DFT results

ZrIn (#129) by r2SCAN → D(E) averaged from about 0.2 eV below to about 0.2 eV above E$_{F}$ 1.219 states/eV per atom, avg. Fermi velocity v$_{F}$ 3.201 10⁵ m/s
antifluorite Na$_{2}$O by PET-OMAD-S (machine-learned potential) (remark: without LO-TO splitting) → ω$_{max}$(Γ) 275 1/cm
InI (#194) by PBEsol → ρ$_{calc}$ 5.087 g/cm^3, average distance from each atom to its closest neighbor 3.415 Å, a-axis lattice constant 4.632 Å, lattice parameter c 8.493 Å, average distance from the In site to its 6 nearest neighbors 3.415 Å; vs measured: InI (Cmcm): density 5.32 g/cm³
Ta$_{3}$V (#225) by PBEsol → bulk modulus 202 GPa
AlBNP (#156) by PBEsol → average volume per atom 11.4 Å3/atom
ordered Zn$_{0.25}$Cd$_{0.75}$Te (#215) by HSE06+D3(BJ) (remark: doubtful: it includes the strain energy of another functional's geometry) → ΔH$_{mix}$ relative to CdTe (F$\bar{4}$3m) and ZnTe (F$\bar{4}$3m) 5.756 meV/atom
NaZnAs (#129) by HSE06 → calculated lowest direct bandgap 1.250 eV
GaAl2NP2 (P3m1) by PET-MAD-S 1.6 (machine-learned potential) → G$_{VRH}$ 57.52 GPa, isotropic Young's modulus in the Voigt–Reuss–Hill (VRH) scheme 144.7 GPa, second-order elastic constant C$_{11}$ 169.0 GPa, second-order elastic constant C$_{12}$ 53.69 GPa, second-order elastic constant C$_{13}$ 55.37 GPa, second-order elastic constant C$_{33}$ 241.5 GPa
ordered InP$_{0.5}$As$_{0.5}$ (#166) by PBEsol → formation energy -0.04 eV per atom
Pt$_{2}$Si (#139) by r2SCAN → basal-plane ρλ 17.08 10⁻¹⁶ Ω m², c-axis resistivity scaling figure of merit (ρ$_{0λ}$) 6.296 10⁻¹⁶ Ω m²
wurtzite BP, at 8 GPa by PET-OMAD-S (machine-learned potential) → average volume per atom 11.1 Å3/atom; vs measured: BP (F-43m) at ambient pressure: volume 11.77 Å³/atom (diffraction)
ordered K$_{0.75}$Li$_{0.25}$I (#221) by PBE → polycrystalline shear wave velocity 1.425 km/s, Debye temperature from elastic wave velocities 135.4 K
YCdGe (#194) by r2SCAN+D3(BJ)-ATM+SOC → D(E) averaged from about 0.2 eV below to about 0.2 eV above E$_{F}$ 0.451 states/eV per atom
TiTaNb$_{2}$C$_{4}$ (#119) by RPBE (remark: doubtful: it includes the strain energy of another functional's geometry) → formation energy -0.72 eV per atom
NiAs-type PtSn, -3.6% biaxial strain in the (0001) plane by optB88-vdW → D(E) averaged from about 0.2 eV below to about 0.2 eV above E$_{F}$ 0.501 states/eV per atom, avg. Fermi velocity v$_{F}$ 7.268 10⁵ m/s, strain energy 39.85 meV/atom, mean biaxial stress (tension positive) -7.856 GPa
fluorite-type SrCl$_{2}$ (#225) by PET-MAD-S 1.6 (machine-learned potential) → average volume per atom 28.4 Å3/atom; vs measured: volume 28.23 Å³/atom (diffraction)